First-principles data

[RS-DDH] chalcopyrite silver gallium sulfide, Ag-site Te, doped with 10% tellurium: computed largest Eg near the Fermi energy = 1.403 eV, computed electronic gap between occupied and empty levels = 1.403 eV, total magnetic moment per cell = 1 μ_B, maximum spin magnetic moment on a single atom = 0.379 μ_B [expt.: undoped AgGaS2 (I-42d): band gap = 2.64 eV (300 K, direct, absorption)]
[HSE] H6AsNO4 (I-42d), S substituting for N, 1 in 4 (remark: doubtful: the cell's symmetry or starting geometry may have kept it from a lower structure): computed largest Eg near the Fermi energy = 1.976 eV, computed electronic gap between occupied and empty levels = 1.440 eV, maximum spin magnetic moment on a single atom = 0.162 μ_B
[HISS] isokite (CaMgPO4F), neutral F vacancy, simulation box of 32 atoms: computed largest Eg near the Fermi energy = 4.654 eV, computed electronic gap between occupied and empty levels = 2.502 eV, total magnetic moment per cell = 1 μ_B, maximum spin magnetic moment on a single atom = 0.047 μ_B
[DD-r²SCANH] gamma-germanium nitride (Fd-3m), Ge-site Re (6-fold site), 1/12 substitution: computed largest Eg near the Fermi energy = 1.802 eV, computed electronic gap between occupied and empty levels = 1.802 eV, total magnetic moment per cell = 3 μ_B, maximum spin magnetic moment on a single atom = 1.754 μ_B
[HSE] orthorhombic zinc silicon nitride (Pna21): computed largest Eg near the Fermi energy = 4.818 eV, computed electronic gap between occupied and empty levels = 4.818 eV
[evGW0@r²SCAN] CsNaTiO3 (Cmcm), Ti-site vanadium, 1/8 substitution: computed largest Eg near the Fermi energy = 3.729 eV, computed electronic gap between occupied and empty levels = 3.729 eV
[HSE] YCuS2 (P21/c), Y-site Ba, 1/8 substitution: computed largest Eg near the Fermi energy = 2.328 eV, computed electronic gap between occupied and empty levels = 0.000 eV
[DD-RSH-CAM] rutile TiO2 (P42/mnm): computed largest Eg near the Fermi energy = 4.180 eV, computed electronic gap between occupied and empty levels = 4.180 eV [expt.: band gap = 3.0 eV (rutile)]
[HSE] Al6N5As (R3), As-site Ge, 1/4 substitution: computed largest Eg near the Fermi energy = 1.696 eV, computed electronic gap between occupied and empty levels = 1.060 eV, total magnetic moment per cell = 1 μ_B, maximum spin magnetic moment on a single atom = 0.226 μ_B
[r²SCAN+D3(BJ)] ferroelectric lithium tantalate, Ta-site Ag, 1/14 substitution: computed largest Eg near the Fermi energy = 2.959 eV, computed electronic gap between occupied and empty levels = 1.375 eV [expt.: undoped LiTaO3 (R3c): band gap = 4.64 eV (optical absorption edge)]
[HSE] Ba2LaRuO6 (R-3), Ba-site Ca, 1/6 substitution (remark: not the ground state): computed largest Eg near the Fermi energy = 2.287 eV, computed electronic gap between occupied and empty levels = 2.287 eV, total magnetic moment per cell = 9 μ_B, maximum spin magnetic moment on a single atom = 1.898 μ_B
[MS0] ordered In0.125Al0.125Ga0.75Sb (Pm), intermediate defect pair: computed largest Eg near the Fermi energy = 0.225 eV, computed electronic gap between occupied and empty levels = 0.225 eV